DFT results

- NbAlB4 [Pmmm], +2.4% biaxial strain in the (100) plane: DFT-PBE volume 9.2 Å³/atom
- Li$_2$TaNbO$_6$ [R$\bar{3}$], under uniaxial strain of -0.75% in the [0001] direction: SevenNet-l3i5 (machine-learned potential) volume 11.0 Å³/atom
- K$_3$AgCr$_2$O$_8$ [P$\bar{3}$m1]: PBE+U volume 16.8 Å³/atom
- In$_4$GaAlP$_6$ [Cm]: PET-MAD-S 1.6 (machine-learned potential) volume 23.8 Å³/atom
- InGa2PBi2 [I-4m2], -1% uniaxial strain along [100]: DFT-PBEsol volume 29.2 Å³/atom
- platinum ditelluride [Pa$\bar{3}$]: DFT-PBE volume 24.9 Å³/atom; vs measured: PtTe2 (P-3m1): volume 24.43 Å³/atom (diffraction)
- ScZnAlO4 [R3m], -1% biaxial strain in the (0001) plane: PW91 volume 11.0 Å³/atom
- NiInSn [P3m1]: DFT (LDA) volume 18.8 Å³/atom
- trigonal tellurium [P3$_1$21], +1.5% (0001) biaxial strain: PET-OMat-S+D3(BJ) (machine-learned potential) volume 33.0 Å³/atom; vs measured: unstrained Te (P3121): volume 33.99 Å³/atom (diffraction)
- Tl3RuF6 [#225]: DFT-PBE volume 19.9 Å³/atom
- AlBN$_2$ [P$\bar{6}$m2]: rev-vdW-DF2 volume 12.4 Å³/atom
- LiNbSe$_3$ [C2/c]: DFT-PBEsol volume 21.0 Å³/atom